Computed values

magnesium silicon nitride in P3m1 (on the lattice of MgGeN2) was studied in DFT (PBE) (remark: without LO-TO splitting), where its highest optical phonon frequency at Γ equals 960 cm-1. As measured, unstrained MgSiN2 (wurtzite-derived orthorhombic, Pna21) has a highest zone-centre phonon of 1026 cm⁻¹ (powder, Raman).